Computed values

Compound  Space group  Case  Method  Atomic volume [Å³/atom]  experiment
Ga3Al2PAs4  R3m  -  DFT-PBE  23.1  -
hexagonal TiCoSi  #189  -3% uniaxial strain along [1-100]  MACE-MPA-0 (machine-learned potential)  12.8  -
SnSi2  P-3m1  -  PW91  24.9  -
trigonal Pd₃P₂S₈  #164  -1.5% uniaxial strain along [1-100]  PET-MAD-S 1.6+D3(BJ) (machine-learned potential)  22.6  unstrained Pd3P2S8 (P-3m1): volume = 22.54 Å³/atom (diffraction)
MgCdS2  P4/mmm  -  DFT-PBEsol  18.7  -
rhombohedral Li₂TaNbO₆  #146  +1.6% uniaxial strain along [0001]  DFT-PBE  10.9  -
TiWMoAl  F-43m  -  DFT-PBE  15.7  -
orthorhombic ordered Ga₀.₆Al₀.₄Sb  #44  -  DFT-r2SCAN  29.2  -
MgBi2TiO6  R3  +1.6% biaxial strain in the (0001) plane  DFT (LDA)  12.3  -
hexagonal Ru₁₁Ni  #187  -  DFT-PBEsol  13.1  -
monoclinic AlIn₅SbAs₅  #6  -  MACE-MPA-0 (machine-learned potential)  29.6  -
Ga3InSb4  R3m  -  PET-OMat-S (machine-learned potential)  31.7  -